DFT results

## PbCdO2 in Pnma, at 8 GPa
r2SCAN+SOC results
mean atomic volume: 15 Å^3/atom

## ordered Sn$_{2.5}$Ge$_{0.5}$C$_{2}$ in Cm
r²SCAN results
mean atomic volume: 18 Å^3/atom

## sulvanite-type Cu3VTe4 in P-43m
GGA-PBEsol results
mean atomic volume: 24 Å^3/atom

## VPd2 in Immm
r²SCAN results
mean atomic volume: 14 Å^3/atom
experiment: volume 14.18 Å³/atom (diffraction)

## tetragonal Ni$_{2}$BaAs$_{2}$ in I4/mmm
SevenNet-l3i5 (machine-learned potential) results
mean atomic volume: 20 Å^3/atom

## ZnO in F-43m, +2.4% uniaxial strain along [001]
r²SCAN results
mean atomic volume: 12 Å^3/atom
experiment: unstrained ZnO (P63mc): volume 11.80 Å³/atom (diffraction)

## V$_{3}$TaC$_{4}$ in Pm-3m
BEEF-vdW results
mean atomic volume: 10 Å^3/atom

## Cd3ZnTe3S in Pmm2, -2% uniaxial strain along [001]
HSE results
mean atomic volume: 31 Å^3/atom